IrRuGe (iridium ruthenium germanide) [P-62m] / r²SCAN+SOC / average volume per atom 14.6 Å³ per atom
intermetallic Pt4Al [I4/m] / r²SCAN / average volume per atom 15.0 Å³ per atom
Cs2Li2PtO4 (cesium lithium platinum oxide) [C2/m] / SevenNet-0 (machine-learned potential) / average volume per atom 15.0 Å³ per atom
Mg2CdZnSe4 (magnesium cadmium zinc selenide) [R3m] / HSE06 / average volume per atom 26.1 Å³ per atom
ordered Rb0.8K0.2H [R-3m] / TM / average volume per atom 25.2 Å³ per atom
LaYCuZn [P4mm] / MACE-MPA-0 (machine-learned potential) / average volume per atom 23.8 Å³ per atom
Bi2O2Se [I4/mmm] / LDA / average volume per atom 18.3 Å³ per atom [experimental value: volume 18.49 Å³/atom (diffraction)]
intermetallic YScPd2 [Fm-3m] / SCAN / average volume per atom 19.4 Å³ per atom